Computed values

1. Hf2RuNi (Fm-3m, #225): GGA-PBE volume per atom 16.8 Å^3/atom
2. MoReS4 (Pmma, #51): PBE+D3(BJ) volume per atom 17.0 Å^3/atom
3. ordered In0.8Ga0.2Te (C2/m, #12): GGA-PBEsol volume per atom 28.1 Å^3/atom
4. FeAlF5 (Immm, #71): PET-OMat-S (machine-learned potential) volume per atom 12.3 Å^3/atom; vs experimental value: volume = 11.71 Å³/atom (diffraction)
5. NbRuAl2 (I-4m2, #119): GGA-PBEsol volume per atom 15.0 Å^3/atom
6. ordered Sn0.5Ge0.5O2 (Pmn2_1, #31): rigid-ion Morse (force field) volume per atom 10.6 Å^3/atom
7. GeS2 (P4_2/nmc, #137): r²SCAN+D3(BJ)-ATM volume per atom 22.4 Å^3/atom; vs experimental value: GeS2 (I-42d): volume = 22.88 Å³/atom (diffraction)
8. Cd4ZnS3Se2 (Imm2): PET-OMAD-S (machine-learned potential) volume per atom 24.7 Å^3/atom
9. ordered SrHf0.5Ti0.5O3 (I4/m, #87): GGA-PBEsol volume per atom 12.6 Å^3/atom
10. D022-TiGa3 (I4/mmm, #139): GGA-PBE volume per atom 15.9 Å^3/atom; vs experimental value: volume = 15.67 Å³/atom (diffraction)
11. SiO2 (C222_1, #20): non-SCC DFTB (tight binding) volume per atom 13.9 Å^3/atom; vs experimental value: volume = 15.08 Å³/atom (diffraction)
12. SnSi3 (P3m1): GGA-PBEsol volume per atom 23.3 Å^3/atom